Calculated properties

| Formula | Space group | Functional | Mean atomic volume [Å^3/atom] | experiment |
|---|---|---|---|---|
| A15 Ta3Au | Pm-3n | SevenNet-0 (machine-learned potential) | 18.1 | volume 17.78 Å³/atom (diffraction) |